CsCl-type iron monoaluminide | SCAN | volume: 11.6 Å³ per atom [expt.: volume = 12.32 Å³/atom (diffraction)]
GaAl4N2Sb3 (I-4m2, #119) | GGA-PBEsol | volume: 19.3 Å³ per atom
dimanganese phosphide (Mn2P) (P4/nmm, #129) | HSE (remark: not the ground state) | density of states within about 0.2 eV of the Fermi level: 0.221 states/eV per atom | spin polarisation near the Fermi level: -18.67 % | largest spin moment on one atom: 4.402 μB [expt.: Mn2P (hexagonal, P-62m): ordered moment = 0.02 μB (for Mn, 4.2 K, Mn I site)]
Na4AuBr2Cl (P2/m, #10) | r²SCAN | volume: 25.4 Å³ per atom
V2Pd (Fd-3m) | LDA | density of states within about 0.2 eV of the Fermi level: 1.118 states/eV per atom
MgHgS2 (I-42d, #122) | GGA-PBEsol | elastic Debye temperature: 212.5 K
MgZn4SeTe4 (Imm2, #44) | LDA (remark: doubtful: it includes the strain energy of another functional's geometry) | energy of formation: -0.50 eV per atom
CaHN (I4mm, #107), fixed SrHN cell | r²SCAN | mean distance to the nearest neighbour: 1.473 Å | mean distance from the Ca site to its 10 nearest neighbours: 2.679 Å
CdMg3SeTe3 (Amm2, #38) | r²SCAN (remark: without LO-TO splitting) | top optical phonon: 287 cm⁻¹
NbIrZn (Cmcm, #63) | r²SCAN (remark: without LO-TO splitting) | top optical phonon: 260 cm⁻¹
MgCdSSe (P63mc) | r²SCAN (remark: without LO-TO splitting) | top optical phonon: 344 cm⁻¹
Nb2MoZn (P4/mmm, #123), uniaxial strain ε = -0.75% along [110] | PBEsol+SOC | density of states within about 0.2 eV of the Fermi level: 0.505 states/eV per atom